ScSbO4 [P2/c] was studied in r2SCAN+rVV10, where its cell volume per atom equals 11.6 Å³/atom. Within r2SCAN, Ag2CaGeSe4 [I-42m] is found to have a cell volume per atom of 27.4 Å³/atom. Within HSE06+D3, silicon monoselenide [P2_1/c] is found to have a cell volume per atom of 23.3 Å³/atom. Within HSE06, MoZnCeO6 [P2_12_12] is found to have a cell volume per atom of 12.9 Å³/atom. Within r2SCAN, Ba4O5 [R-3m] is found to have a cell volume per atom of 21.0 Å³/atom. Within HSE06, Sn2Cu5V [Pm] is found to have a cell volume per atom of 15.0 Å³/atom. CsCuMoTe4 [I-4] was studied in r2SCAN+rVV10, where its cell volume per atom equals 33.7 Å³/atom. LaBa2CsGe4 [Pmmn] was studied in r2SCAN, where its cell volume per atom equals 32.9 Å³/atom. Li25Zr12CN23 [Cm] was studied in r2SCAN, where its cell volume per atom equals 10.0 Å³/atom. CdCa4O5 [C2/m] was studied in r2SCAN, where its cell volume per atom equals 23.6 Å³/atom. Within r2SCAN+rVV10, SnAl2ZnRu4 [P4/mmm] is found to have a cell volume per atom of 14.0 Å³/atom. RuCd2Cl6 [C2/m] was studied in r2SCAN+rVV10, where its cell volume per atom equals 23.0 Å³/atom. wurtzite gallium antimonide [P6_3mc] was studied in r2SCAN+rVV10, where its cell volume per atom equals 28.4 Å³/atom. Within r2SCAN, Fe3Sn [R-3m] is found to have a cell volume per atom of 14.1 Å³/atom. When Fe3Sn (P63/mmc) is measured, the volume is 13.98 Å³/atom (diffraction). Within HSEsol, lithium pertechnetate [F-43m] is found to have a cell volume per atom of 24.3 Å³/atom. Within r2SCAN, Ge12Si12O47Te [P1] is found to have a cell volume per atom of 13.6 Å³/atom. Within r2SCAN+rVV10, CuLiSiS3 [Cc] is found to have a cell volume per atom of 18.0 Å³/atom. Ni4ZrSb2 [P4_2/mnm] was studied in LDA, where its cell volume per atom equals 14.6 Å³/atom. LuTlO2 [R-3m] was studied in r2SCAN, where its cell volume per atom equals 16.2 Å³/atom. Within r2SCAN, BiY3S6 [Ia-3] is found to have a cell volume per atom of 26.2 Å³/atom. Within r2SCAN, PtHf3B4 [P-6m2] is found to have a cell volume per atom of 12.0 Å³/atom. Within r2SCAN, Ir4Co [P6_3/mmc] is found to have a cell volume per atom of 13.7 Å³/atom. InBe2HgCuTe5 [C222_1] was studied in HSE06, where its cell volume per atom equals 27.8 Å³/atom. Within r2SCAN+rVV10, ordered BeTe0.5Se0.5 [Cmmm] is found to have a cell volume per atom of 20.6 Å³/atom.